First-principles data

In$_4$S$_3$ (#58); DFT-r2SCAN; volume 27.8 Å³ per atom
Sr(NH$_3$)$_2$Te (#15); r²SCAN+rVV10; volume 13.5 Å³ per atom
CsGa3F9 (P6/mmm); DFT-r2SCAN; volume 14.5 Å³ per atom
Ni9O14 (C2/m); r²SCAN+U; volume 10.2 Å³ per atom
PtSeS (#156); r²SCAN+rVV10; volume 19.8 Å³ per atom
HfTaCP (#160); DFT-r2SCAN; volume 14.1 Å³ per atom
Al2S3 (Cc); DFT-r2SCAN; volume 21.9 Å³ per atom
Ta$_4$Be$_2$C$_5$ (#164); DFT-r2SCAN; volume 10.0 Å³ per atom
MnCoAl$_2$ (#139); DFT-r2SCAN; volume 12.5 Å³ per atom
GeTeO5 (P-1); DFT-r2SCAN; volume 12.4 Å³ per atom
ordered CaGe$_{0.5}$Si$_{1.5}$ (#44); DFT-r2SCAN; volume 21.1 Å³ per atom
Mo$_4$C$_{15}$O$_3$N$_4$Cl$_8$ (#38); r²SCAN+rVV10; volume 13.9 Å³ per atom
PbPt$_2$O$_6$ (#60); DFT-r2SCAN; volume 11.7 Å³ per atom
manganese(II) oxide (#119); DFT-r2SCAN; volume 12.8 Å³ per atom; vs observed: MnO (Fm-3m): volume = 10.97 Å³/atom (diffraction)
Mn$_2$Fe$_3$Pd$_3$ (#115); DFT-r2SCAN; volume 14.0 Å³ per atom
indium bismuthide (#109); DFT-r2SCAN; volume 31.1 Å³ per atom; vs observed: InBi (P4/nmm): volume = 29.88 Å³/atom (diffraction)
Cd2ZnAlSi2As5S (P1); DFT-r2SCAN; volume 23.1 Å³ per atom
Bi$_2$SeS$_2$ (#62); DFT-r2SCAN; volume 27.9 Å³ per atom
HfGaSb (#129); r²SCAN+rVV10; volume 21.0 Å³ per atom
Ti3O3N2 (Cmcm); DFT-HSE06; volume 11.3 Å³ per atom
Sc7Zn3B10 (Amm2); DFT-r2SCAN; volume 11.9 Å³ per atom
CaThH$_4$ (#123); DFT-PBEsol; volume 12.9 Å³ per atom
BaAcN$_4$ (#12); DFT-r2SCAN; volume 17.2 Å³ per atom
Mn2Ge (P63/mmc); DFT-r2SCAN; volume 14.4 Å³ per atom